First-principles data

Ti5CN4 in R-3m, under biaxial strain of -3% in the (11-20) plane; GGA-PBEsol; unit cell dimension a 2.934 Å; lattice parameter c 35.52 Å; volumetric mass density 5.644 g/cm³; nearest-neighbor distance averaged over all atoms 2.045 Å; d_min(C–first shell) 2.057 Å; maximum first-shell bond length around carbon 2.102 Å
zinc blende ZnO; GGA-PBE; calculated lowest direct band-gap energy E_dir 0.759 eV; vs experiment: band gap 3.27 eV (zinc blende)
ordered AlP0.5As0.5 in P213; GGA-PBE; mean atomic volume 20.3 Å³ per atom
ordered MgS0.875Se0.125 in P3m1, +1% strain along the [0001] axis, no transverse cell relaxation; r²SCAN; electron effective mass 0.27 m_0
PbSiP2 in P3m1; PBE+D3(BJ) (remark: without LO-TO splitting); highest optical phonon frequency at Γ 527 cm-1
CuPt-ordered In0.5Ga0.5Sb, under biaxial strain of -2.4% in the (0001) plane; LDA; calculated E_gap 0.00 eV; vs experiment: unstrained In0.5Ga0.5Sb (alloy, F-43m): band gap 0.43 eV
Bi3Eu in P4/mmm, in the EuSn3 lattice; LDA; electronic density of states near the Fermi level (within about 0.4 eV) 0.532 states/eV per atom; largest local spin magnetic moment μ_spin 7.005 μ_B
MgZnSe2 in P3m1; LDA (VWN); harmonic mean of the directional hole effective masses 0.307 m_0
MoCrO6, two-dimensional (2D) nanosheet; rVV10; calculated E_gap 1.14 eV
α-PbO2-type TiO2; optB88-vdW; calculated E_gap 2.58 eV; vs experiment: TiO2 (Pbcn): optical gap 3.18 eV (nanostructure, roughly, taken as an indirect gap, at an unstated temperature, by EELS and diffuse reflectance, on a nanocrystalline powder)
NaSbSTe in Pmm2; PET-OMAD-S (machine-learned potential); lowest optical-branch frequency at the BZ center (negative for an imaginary mode) -250.5 cm-1
SnCdTi4C2 in P-6m2, under biaxial strain of +1.2% in the (0001) plane; PET-OMAD-S (machine-learned potential); E_strain 3.399 meV/atom; average in-plane stress (tensile positive) 3.084 GPa
InNi6As in P4/mmm, under biaxial strain of -1.2% in the (100) plane; GGA-PBE; mean atomic volume 12.2 Å³ per atom
Sr2HfSnO6 in P4/mmm; r²SCAN; calculated E_gap 3.06 eV
AlAgTe2 in P-3m1, ε_biax = +3% in the (0001) plane, all other strains zero; GGA-PBE (remark: without LO-TO splitting); highest optical phonon frequency at Γ 246 cm-1
ordered Sn0.5Si0.5O2 in C2221; MACE-MPA-0 (machine-learned potential); mean atomic volume 17.9 Å³ per atom
ordered Ge0.5Sn0.5O2 in Cmmm; HSEsol; calculated E_gap 2.42 eV
ordered Ti0.5Zr0.5Se2 in P-6m2; PBE+D3(BJ) (remark: doubtful); electronic density of states near the Fermi level (within about 0.2 eV) 0.313 states/eV per atom
SrMnSO2 in P4/mmm; GGA-PBE (remark: not the ground state); mean atomic volume 14.7 Å³ per atom
Mg3SnO4 in Cmmm, on the lattice of Mg3ZnO4; GGA-PBE; lowest optical-branch frequency at the BZ center (negative for an imaginary mode) 101.4 cm-1
ordered InGa0.5Al0.5O3 in R3; HSE06@PBE; calculated E_gap 3.76 eV
Cd4S3Se in C2/m, -1% biaxial strain in the (001) plane; PBE+D3; electronic density of states near the Fermi level (within about 0.2 eV) 0.062 states/eV per atom
ZrS2, sheet, on the lattice of SnS2; HSE06@PBE; valence band maximum below the vacuum level 7.04 eV
MoSe2, two-dimensional (2D) nanosheet, +3% in-plane biaxial strain; GGA-PBE; nearest-neighbor distance averaged over all atoms 2.565 Å; vertical height h between the lowest and highest atoms 3.683 Å; d_min(Se–first shell) 2.526 Å; maximum first-shell bond length around selenium 2.697 Å